Simulation summary

[PBEsol] Y4In2O9 in Cm: volume = 13.1 Å³ per atom
[MACE-MPA-0 (machine-learned potential)] TaCu5 in P4/mmm (remark: doubtful: it relaxed to a cell whose proportions differ from the given one's by over 8%): volume = 13.0 Å³ per atom
[PBEsol] rhombohedral Rb4SeTe in R-3m, no. 166: volume = 45.8 Å³ per atom
[PET-MAD-S 1.6 (machine-learned potential)] monoclinic Sr2Ga2Ge in C2/m, no. 12: volume = 27.0 Å³ per atom
[MACE-MPA-0 (machine-learned potential)] Nb2In in P21/m: volume = 19.4 Å³ per atom
[PBEsol] monoclinic UCrO4 in P21/c, no. 14: volume = 12.2 Å³ per atom [measured: UCrO4 (Pbcn): volume = 12.09 Å³/atom (diffraction)]
[r²SCAN] monoclinic CsKSc2Te4 in C2/m, no. 12: volume = 34.7 Å³ per atom
[PET-MAD-S 1.6+D3(BJ) (machine-learned potential)] RaGa2Br6 in R3: volume = 35.4 Å³ per atom
[PBEsol] β-sodium gallate: volume = 13.2 Å³ per atom [measured: volume = 13.12 Å³/atom (diffraction)]
[r²SCAN] monoclinic HfTiPd4O12 in C2/m, no. 12: volume = 10.8 Å³ per atom
[PET-OMAD-S (machine-learned potential)] orthorhombic Ta4Mo3Ir in Pmmm, no. 47: volume = 16.2 Å³ per atom
[r²SCAN] tetragonal Ti2AgAu3Ga2 in P4mm, no. 99: volume = 16.9 Å³ per atom
[r²SCAN] AlBiS2 in R-3m: volume = 22.0 Å³ per atom
[PBEsol] monoclinic Mg3CdZn2S6 in Cm, no. 8: volume = 21.8 Å³ per atom
[r²SCAN] monoclinic Ca2Sn2TeSeO12 in C2, no. 5: volume = 13.1 Å³ per atom
[r²SCAN] orthorhombic Gd2Ni8SiGe in Immm, no. 71: volume = 13.6 Å³ per atom